Simulation summary

Calculations on ZrSi$_3$O$_8$ (P3m1, trigonal) with DFT-LDA (remark: doubtful: it includes the strain energy of another functional's geometry) yield a formation energy of -3.1 eV atom⁻¹.
Calculations on Ag$_4$PbP$_{10}$ (R3m, rhombohedral) with GGA-PBEsol yield a formation energy of 0.0 eV atom⁻¹.
With GGA-PBE, we obtain for La₄CdOS₆ (No. 186) a formation energy of -2.1 eV atom⁻¹.
Calculations on Lu$_6$ZnSnC$_2$ (P4/mmm, tetragonal) with PET-MAD-S 1.6 (machine-learned potential) yield a formation energy of -0.6 eV atom⁻¹.
Calculations on monoclinic HfO2 (P21/c) with RPBE (remark: doubtful: it includes the strain energy of another functional's geometry) yield a formation energy of -3.4 eV atom⁻¹. Experiment gives it a formation enthalpy of -1113 kJ/mol (monoclinic, 298 K).
With optB88-vdW, we obtain for Pt$_6$PdSi$_2$ (P-62m, hexagonal) (remark: doubtful: it includes the strain energy of another functional's geometry) a formation energy of -0.2 eV atom⁻¹.
Calculations on Ga3Al2P5 (R3m) with PBE+D4 (remark: doubtful: it includes the strain energy of another functional's geometry) yield a formation energy of -0.5 eV atom⁻¹.
Calculations on Hf$_2$Si$_4$C$_3$Ge$_3$ (P3m1, trigonal) with PET-OMAD-S (machine-learned potential) yield a formation energy of 0.1 eV atom⁻¹.
Calculations on TaNbC$_2$ (P4/mmm, tetragonal) with WC yield a formation energy of -0.7 eV atom⁻¹.
With revPBE, we obtain for PtCu$_3$ (P2/m, monoclinic) (remark: doubtful: it includes the strain energy of another functional's geometry) a formation energy of 0.0 eV atom⁻¹. As measured, PtCu3 (Pm-3m) has a formation enthalpy of -0.1119 eV/atom (powder, direct synthesis calorimetry).
With PBE+U, we obtain for EuNi$_4$Cd$_2$ (I4/mcm, tetragonal) a formation energy of 0.0 eV atom⁻¹.
With GGA-PBE, we obtain for In$_3$Sn (Pmmn, orthorhombic) a formation energy of 0.0 eV atom⁻¹.
Calculations on SiGe (P3m1, trigonal) with PW91 (remark: doubtful: it includes the strain energy of another functional's geometry) yield a formation energy of 0.0 eV atom⁻¹.
Calculations on L12 Pt$_3$Mn (spins ferromagnetic) with r2SCAN+rVV10 yield a formation energy of -0.5 eV atom⁻¹.
With SevenNet-l3i5+D3(BJ) (machine-learned potential), we obtain for AlNO$_4$ (P3$_2$21, trigonal) a formation energy of -1.1 eV atom⁻¹.
Calculations on MoTiSe$_3$Te (P2$_1$/m, monoclinic) with rev-vdW-DF2 yield a formation energy of -0.8 eV atom⁻¹.
Calculations on AuIn$_5$Se$_8$ (F-43m, cubic) with r2SCAN+D4 (remark: doubtful: it includes the strain energy of another functional's geometry) yield a formation energy of -0.6 eV atom⁻¹.
Calculations on Sc3AlN4 (C2/m) with GGA-PBEsol yield a formation energy of -1.8 eV atom⁻¹.
Calculations on BiCu$_2$InO$_4$ (P2/m, monoclinic) with GGA-PBE yield a formation energy of -1.0 eV atom⁻¹.
With r²SCAN, we obtain for PbZn$_5$S$_3$Se$_3$ (Cm, monoclinic) a formation energy of -0.8 eV atom⁻¹.
Calculations on GaAl4Sb5 (Cm) with r²SCAN (remark: doubtful: it includes the strain energy of another functional's geometry) yield a formation energy of -0.2 eV atom⁻¹.
Calculations on BaPbTi$_2$O$_6$ (Pmm2, orthorhombic) with GGA-PBEsol yield a formation energy of -2.8 eV atom⁻¹.
Calculations on GeSiC$_2$ (R3m, rhombohedral) with DFT-LDA (remark: doubtful: it includes the strain energy of another functional's geometry) yield a formation energy of 0.1 eV atom⁻¹.
With GGA-PBEsol, we obtain for ZnSiSb2 (P3m1) a formation energy of 0.1 eV atom⁻¹.